InS (indium(II) sulfide) (space group Pnnm) by DFT-PBE => average volume per atom 26.1 Å³/atom; vs experimental value: volume = 23.29 Å³/atom (diffraction)